Within r²SCAN+D3(BJ)-ATM, LiVF6 (Fm-3m) is found to have a volume of 13.4 Å³ per atom.
cadmium germanium phosphide chalcopyrite (-1.5% [001] uniaxial strain) was studied in GGA-PBEsol, where its volume equals 22.0 Å³ per atom. As measured, unstrained CdGeP2 (I-42d) has a volume of 22.15 Å³/atom (diffraction).
CdSiPBi (I2₁2₁2₁, #24) (+1.2% [010] uniaxial strain) was studied in PET-OMat-S (machine-learned potential), where its volume equals 27.7 Å³ per atom.
Within WC, ScAl₂N₃ (I4̄m2, #119) (+1% [001] uniaxial strain) is found to have a volume of 11.8 Å³ per atom.
Within PET-OMAD-S (machine-learned potential), half-Heusler ZrPdGe is found to have a volume of 18.8 Å³ per atom.
Within GGA-PBEsol, yttrium nitride (YN) (P6₃/mmc, #194) is found to have a volume of 16.8 Å³ per atom. Experiment gives YN (Fm-3m) a volume of 14.65 Å³/atom (diffraction).
NiCo₂Sn₂ (P6̄m2, #187) was studied in HSE (remark: not the ground state; doubtful), where its volume equals 16.5 Å³ per atom.
Ni3Cu2Ga (P2/m) was studied in HSEsol, where its volume equals 11.0 Å³ per atom.
Within DFT-LDA, SnZrI6 (R-3) is found to have a volume of 35.7 Å³ per atom.
Y₂ScInN₄ (R3m, #160) was studied in r²SCAN, where its volume equals 13.3 Å³ per atom.
InAl₂P₂Bi (Cm, #8) was studied in GGA-PBEsol, where its volume equals 25.3 Å³ per atom.
Within SevenNet-l3i5 (machine-learned potential), Sr3La3P3TeSe2 (Cm) is found to have a volume of 30.7 Å³ per atom.